Computed values

Crystal; Space group; System; Functional; Remark; Result; measured
PtNiGeSi; Pm; -1.2% biaxial strain in the (001) plane; DFT-PBE; -; theoretical band gap 0.0 eV; -
HfVSe₄; Pc; -; DFT-PBEsol; -; atomic volume 21 Å³/atom; -
ordered Cd₀.₅Hg₀.₅S₀.₅Se₀.₅; R3m; +0.8% uniaxial deformation along [0001]; DFT-PBEsol; -; lowest q = 0 optical phonon frequency ν_opt (minus sign if imaginary) 27.87 cm-1; -
ordered Hg₀.₂₅Zn₀.₇₅Se₀.₅Te₀.₅; P3m1; -; Stillinger-Weber (force field); -; B0 63 GPa; -
iron monoantimonide (FeSb); P6₃/mmc; alternating spin-up and spin-down (0001) planes; DFT-PBEsol; -; atomic volume 16 Å³/atom; -
Sc₃B₅N₈; P3m1; -; PBE+D3(BJ); -; average DOS within approximately ±0.4 eV of the Fermi level 0.313 states/eV per atom; -
PrTiO₃; R3̄c; (0001) plane strained biaxially by +2%; DFT-PBE; -; "unit-cell parameter a 5.695 angstrom; c-axis length 13.23 angstrom; density 6.350 g cm⁻³; average nearest-neighbor distance 2.105 angstrom; shortest Ti nearest-neighbour distance 2.020 angstrom; maximum first-shell Ti–neighbour separation r_max 2.020 angstrom"; -
TiZr₂MoB₈; Pmmm; -; PET-OMat-S (machine-learned potential); without LO-TO splitting; highest optical phonon frequency at Γ 790 cm-1; -
L10 PtZn; P4/mmm; (001) plane strained biaxially by -1%; DFT-PBE; -; strain along the (001) plane normal 1.460 %; -
C15 SrIr₂; -; -2.4% uniaxial deformation along [111]; DFT-PBE; -; "unit-cell parameter a 7.732 angstrom; density 13.57 g cm⁻³; average nearest-neighbor distance 2.857 angstrom; shortest Sr nearest-neighbour distance 3.162 angstrom; maximum first-shell Sr–neighbour separation r_max 3.372 angstrom; mean ε_trans 0.811 %"; unstrained SrIr2 (C15, Fd-3m): a = 7.7 Å
SrMn4CrO7; Cmc21; -; DFT-r2SCAN; -; maximum local spin moment 4.350 μB; -
Al2PSb; P-4m2; -1.2% uniaxial strain along [100]; DFT-PBE; without LO-TO splitting; highest optical phonon frequency at Γ 380 cm-1; -
MnMoN₂; P6̄m2; at the lattice parameters of WMoN₂; MS2; -; "average DOS within approximately ±0.2 eV of the Fermi level 0.401 states/eV per atom; mean magnitude of the group velocity on the Fermi surface 1.640 10⁵ m/s; DOS spin polarization near EF 9.99 %; maximum local spin moment 4.249 μB"; -
indium(II) sulfide (InS); C2/m; at 1.5 gigapascals; PBE+D3(BJ); -; "density 5.691 g cm⁻³; average nearest-neighbor distance 2.523 angstrom; shortest distance between indium and a neighbouring atom 2.523 angstrom"; InS (orthorhombic, Pnnm) at ambient pressure: density = 5.2 g/cm³ (298 K)
KCuO; P63/mmc; -; PBE+D3(BJ); -; theoretical band gap 0.0 eV; -
bcc elemental tantalum; -; -; PW91; -; "elastic modulus C44 70.78 GPa; Voigt-Reuss-Hill Poisson ratio ν_VRH 0.356; vL (polycrystal) 4.118 km s⁻¹; speed of sound (shear waves, polycrystal) 1.947 km s⁻¹; Debye characteristic temperature from elastic data 247.6 K"; C44 = 81.8 GPa (bcc, single crystal, 300 K, adiabatic), Poisson's ratio = 0.34 (polycrystal, annealed, commercial purity), longitudinal speed of sound = 4240 m/s (bcc (A2)), transverse speed of sound = 2.03 km/s, Debye temperature = 240 K (low-temperature value)
ordered Ta₀.₅Nb₀.₅Al₃; C2/m; (001) plane strained biaxially by +2.4%; DFT-PBEsol; -; "unit-cell parameter a 9.578 angstrom; b lattice parameter 11.75 angstrom; c-axis length 7.593 angstrom; density 5.593 g cm⁻³; average nearest-neighbor distance 2.723 angstrom; shortest Al nearest-neighbour distance 2.719 angstrom"; -
HfSi₂O₆; C222; -; PET-OMAD-S (machine-learned potential); -; atomic volume 17 Å³/atom; -
TiWAl₂; Pmmm; -; DFT-r2SCAN; -; maximum first-shell Ti–neighbour separation r_max 2.846 angstrom; -
Cd₂ZnTe₃; I4̄m2; at 4 gigapascals; BLYP; -; atomic volume 33 Å³/atom; -
ThGa; Pnma; +0.75% uniaxial deformation along [001]; DFT-PBEsol; -; "average DOS within approximately ±0.4 eV of the Fermi level 0.881 states/eV per atom; energy relative to the unstrained structure 0.542 meV/atom; tension-positive uniaxial stress 0.912 GPa"; -
Li2SnO2; P-3m1; -; DFT-PBE; doubtful: it includes the strain energy of another functional's geometry; ΔEf -1.4 eV atom⁻¹; -
ordered Sn₀.₅Si₀.₅O₂; C2; -; MS2; -; theoretical band gap 3.4 eV; -
ordered ZnS₀.₆Te₀.₄; I4̄m2; -; DFT-r2SCAN; doubtful: it includes the strain energy of another functional's geometry; ΔEf -0.8 eV atom⁻¹; -
ordered NbAs₀.₂₅P₀.₇₅; Pmm2; -; DFT-r2SCAN; -; ΔEf -1.0 eV atom⁻¹; -
Cd₂BiTaO₆; R3̄; -3% (0001) biaxial strain, out-of-plane dimension fixed; DFT-PBE; -; electron effective mass 0.45 mₑ; -
Rb₂PdC₂; P3̄m1; -; DFT-PBEsol; -; "unit-cell parameter a 5.334 angstrom; c-axis length 5.234 angstrom; density 3.880 g cm⁻³; average nearest-neighbor distance 2.154 angstrom"; a = 5.323, c = 5.299 Å (4 K, neutron powder diffraction)
Al₂Cu; P4/mmm; at 9 gigapascals; DFT-PBEsol; -; "density 4.428 g cm⁻³; average nearest-neighbor distance 2.428 angstrom; shortest distance between copper and a neighbouring atom 2.428 angstrom"; Al2Cu (θ, I4/mcm) at ambient pressure: density = 4.36 g/cm³
Cd₆Se₅Te; R3; -2% uniaxial deformation along [0001]; DFT (LDA); -; "unit-cell parameter a 7.503 angstrom; c-axis length 20.70 angstrom; density 5.908 g cm⁻³; average nearest-neighbor distance 2.615 angstrom; shortest Se nearest-neighbour distance 2.593 angstrom; maximum first-shell Se–neighbour separation r_max 2.628 angstrom"; -
Co₅Pd₃Si₂Ge₂; Pmm2; at 1.5 gigapascals; DFT-PBE; -; magnetic moment 0.1 μB/atom; -
NiMn2SnO6; R3; -; BLYP; not the ground state; atomic volume 11 Å³/atom; -
Ti₃FeAl₂B; Fd3̄m; -; DFT-PBE; -; unit-cell parameter a 11.61 angstrom; -